formula & space group & theory & remark & result & experiment \\
\hline
lutetium nickelate & Pnma & r2SCAN+rVV10 & - & largest atomic moment 1.32 μB; magnetisation 0.23 T; lead of parallel spins over the best other order 12 meV per magnetic atom & ordered moment = 1.4 μB (for Ni, the larger of two Ni sites' moments, at 2 K, by neutron diffraction, on a powder) \\
Bi$_2$NiO$_6$ (bismuth nickel oxide) & P4$_2$/mnm & r2SCAN+rVV10 & - & largest atomic moment 1.57 μB; magnetisation 0.00 T; lead of parallel spins over the best other order -17 meV per magnetic atom & - \\
Ho-Zr-Co compound HoZrCo$_4$ & F-43m & r²SCAN & 4f moments left out & largest atomic moment 1.34 μB; magnetisation 0.48 T; size of the spin polarisation at Fermi level 23 %; lead of parallel spins over the best other order 36 meV per magnetic atom & - \\
Fe-Ni compound Fe$_5$Ni$_4$ & I4/mmm & r²SCAN & - & largest atomic moment 3.00 μB; magnetisation 1.95 T; size of the spin polarisation at Fermi level 34 %; lead of parallel spins over the best other order 103 meV per magnetic atom & - \\
Fe-Co-Sn compound Fe$_2$CoSn & F-43m & r²SCAN & - & largest atomic moment 2.95 μB; magnetisation 1.39 T; size of the spin polarisation at Fermi level 62 %; lead of parallel spins over the best other order 82 meV per magnetic atom & - \\
CaMn$_3$O$_{14}$P$_4$ & P2$_1$/c & r2SCAN+U & the magnetic order is undecided & largest atomic moment 4.27 μB; magnetisation 0.22 T; lead of parallel spins over the best other order -4 meV per magnetic atom & - \\
hexagonal gadolinium indate & - & r2SCANh & the magnetic order is undecided & largest atomic moment 6.89 μB; magnetisation 0.38 T; lead of parallel spins over the best other order -2 meV per magnetic atom & - \\
CoCN2 & P63/mmc & r²SCAN & - & largest atomic moment 2.47 μB; magnetisation 0.00 T; lead of parallel spins over the best other order -98 meV per magnetic atom & - \\
TaFeGe & Pnma & r²SCAN & - & largest atomic moment 2.51 μB; magnetisation 0.00 T; size of the spin polarisation at Fermi level 0.00 %; lead of parallel spins over the best other order -44 meV per magnetic atom & - \\
Co-Zn compound Co$_4$Zn & I4/m & r²SCAN & - & largest atomic moment 1.97 μB; magnetisation 1.51 T; size of the spin polarisation at Fermi level 65 %; lead of parallel spins over the best other order 161 meV per magnetic atom & - \\
U-Mg-Al compound UMg$_{16}$Al$_{12}$ & I-43m & r²SCAN & the magnetic order is undecided & largest atomic moment 2.49 μB; magnetisation 0.06 T; size of the spin polarisation at Fermi level 6 % & - \\
Zr-Co-Cu compound ZrCoCu & Imma & r²SCAN & - & largest atomic moment 1.49 μB; magnetisation 0.00 T; size of the spin polarisation at Fermi level 0.00 %; lead of parallel spins over the best other order -17 meV per magnetic atom & - \\